- rhombohedral AlGaMgO$_{4}$ [No. 160]: vdW-DF-C09 electron effective mass m* 0.30 m_e
- hexagonal MoSSe [No. 187], (0001) in-plane biaxial strain of -1.5%: PBE+D3(BJ) out-of-plane strain normal to (0001) 0.564 %
- brannerite-type manganese(II) metavanadate [No. 12], (010) in-plane biaxial strain of -2%: PET-OMat-S (machine-learned potential) average volume per atom 11.5 Å^3/atom [measured: unstrained MnV2O6 (C2/m): volume = 11.39 Å³/atom (diffraction)]
- orthorhombic HfTi$_{2}$N$_{3}$ [No. 71]: DFT (PBEsol) density of states within about 0.2 eV of the Fermi energy 0.399 states/eV per atom
- tetragonal ScTiTaO$_{6}$ [No. 102], fixed AlTiTaO$_{6}$ cell: DFT (PBE) (remark: without LO-TO splitting) highest optical phonon frequency at Γ 905 1/cm
- monoclinic HfPtS$_{4}$ [No. 10]: GW (G0W0 from PBE) calculated direct band gap 1.511 eV
- rhombohedral Li$_{2}$Co$_{3}$SbO$_{8}$ [No. 166]: r2SCAN meta-GGA largest atomic spin magnetic moment 0.000 μ_B
- rhombohedral ordered Ge$_{0.5}$Si$_{2.5}$N$_{4}$ [No. 166], ε$_{biax}$ = +2.4% in the (0001) plane, all other strains zero: HSE06@PBE calculated band gap 3.23 eV
- trigonal TiMoS$_{2}$Te$_{2}$ [No. 156]: r2SCAN+D3(BJ) average volume per atom 22.2 Å^3/atom
- orthorhombic Ti$_{3}$Zn [No. 25], (001) in-plane biaxial strain of -1.5%: DFT (PBE) density of states within about 0.2 eV of the Fermi energy 1.102 states/eV per atom, ⟨v$_{F}$⟩ 1.496 10⁵ m/s, strain-induced change in total energy 5.118 meV/atom, ⟨σ$_{∥}$⟩ (tension positive) -2.887 GPa
- trigonal MgCdHgTe$_{3}$ [No. 156]: PET-OMAD-S (machine-learned potential) isotropic shear modulus μ (Hill approximation) 9.75 GPa, Young's modulus E in the Hill approximation 26.91 GPa, elastic stiffness c11 55.25 GPa, elastic stiffness c12 31.10 GPa, elastic stiffness c13 26.99 GPa, elastic stiffness c33 56.63 GPa
- hexagonal niobium monophosphide (NbP) [No. 194], wurtzite starting geometry: RPBE formation energy -0.58 eV atom⁻¹
- cubic ordered Si$_{0.625}$Ge$_{0.375}$ [No. 215], under 2 GPa pressure: GW (G0W0 from PBE) calculated direct band gap 0.873 eV
- orthorhombic MnFePtNi [No. 47]: SCAN net spin moment 0.00 Bohr magnetons per atom
- monoclinic ordered Hg$_{2}$Sn$_{0.5}$Ge$_{0.5}$Se$_{4}$ [No. 5], +3.6% [010] uniaxial strain, lateral dimensions fixed: HSE06@PBE calculated direct band gap 0.993 eV
- NaAuRe2O8 [I-4], at 6 GPa: DFT (PBEsol) unit-cell parameter a 5.171 Å, lattice parameter c 11.03 Å, crystal density 8.112 g/cm^3, mean NN distance 1.849 Å, min. Na–1NN distance 2.369 Å, longest Na–neighbour distance in the first coordination sphere 2.465 Å
- rhombohedral PbRuP$_{2}$ [No. 160], under 4 GPa pressure: PET-OMAD-S (machine-learned potential) average volume per atom 21.1 Å^3/atom
- MoZrTi2Si4 [Pmmm], on the lattice of HfZrTi2Si4: WC calculated band gap 0.00 eV
- monoclinic ordered Ge$_{1.5}$Si$_{1.5}$N$_{4}$ [No. 6], ε$_{biax}$ = +2.4% in the (100) plane, all other strains zero: DFT (PBE) calculated direct band gap 2.570 eV
- trigonal PbSi$_{5}$C$_{6}$ [No. 157]: PET-OMAD-S+D3(BJ) (machine-learned potential) formation energy 0.05 eV atom⁻¹
- HfOs [Pm-3m]: DFT (PBE) (remark: without LO-TO splitting) highest optical phonon frequency at Γ 150 1/cm
- trigonal ordered Sc$_{0.5}$In$_{0.5}$N [No. 164]: PET-OMAD-S (machine-learned potential) elastic stiffness c44 102.9 GPa, ν (Hill average) 0.240, polycrystalline longitudinal elastic wave velocity v$_{l}$ 7.229 km/s, v$_{t}$ (polycrystal) 4.229 km/s, Debye temperature from elastic constants 612.4 K
- delafossite copper indium oxide [No. 166]: DFT (PBEsol) (remark: doubtful) calculated direct band gap 0.691 eV
- tetragonal ordered In$_{0.5}$Ga$_{0.5}$Te [No. 130]: rev-vdW-DF2 average volume per atom 30.0 Å^3/atom
- orthorhombic Si$_{4}$C$_{3}$Ge [No. 38], uniaxial strain ε = +2.4% along [010]: r2SCAN meta-GGA density of states within about 0.2 eV of the Fermi energy 0.095 states/eV per atom, strain-induced change in total energy 5.906 meV/atom, uniaxial stress σ (positive in tension) 6.134 GPa
- cubic Ge$_{7}$C [No. 215]: PET-MAD-S 1.6 (machine-learned potential) minimum optical phonon frequency ω$_{min}$ at the Γ point (imaginary modes negative) 98.79 1/cm
- 1T-platinum(IV) selenide [No. 164], (0001) in-plane biaxial strain of -1.5%: r2SCAN meta-GGA density of states within about 0.2 eV of the Fermi energy 0.191 states/eV per atom
- trigonal Sn$_{2}$CGe [No. 156]: PET-OMAD-S (machine-learned potential) bulk modulus B$_{0}$ 73 GPa
- hexagonal ordered Na$_{0.5}$Li$_{0.5}$S [No. 194], (0001) in-plane biaxial strain of +3%: DFT (PBEsol) unit-cell parameter a 4.257 Å, lattice parameter c 10.18 Å, crystal density 1.955 g/cm^3, mean NN distance 2.452 Å, min. Li–1NN distance 2.679 Å, longest Li–neighbour distance in the first coordination sphere 2.679 Å
- brookite (titanium(IV) oxide), (001) in-plane biaxial strain of +1.2%: GFN1-xTB (tight binding) strain-induced change in total energy 2.378 meV/atom, ⟨σ$_{∥}$⟩ (tension positive) 3.227 GPa
- rhombohedral LiZn [No. 166], under 3 GPa pressure: DFT (PBEsol) relative volume variation -5.814 %
- trigonal Ga$_{3}$PAs$_{2}$ [No. 156], (0001) in-plane biaxial strain of +1.5%: SevenNet-0 (machine-learned potential) minimum optical phonon frequency ω$_{min}$ at the Γ point (imaginary modes negative) 59.16 1/cm